{"compound": "Cd4P2I3", "space_group": "Pbca", "expt.": "a = 12.654, b = 12.89, c = 12.725 Å (diffraction, on the paper's own axes)", "method": "hybrid DFT (HSE06)", "lattice constant a [Å]": 12.725, "lattice constant b [Å]": 13.107, "lattice constant c [Å]": 12.819}
{"compound": "gamma-AlTi", "expt.": "AlTi (γ, P4/mmm): bulk modulus 110 GPa (298 K)", "method": "DFT (r2SCAN)", "bulk modulus [GPa]": 115}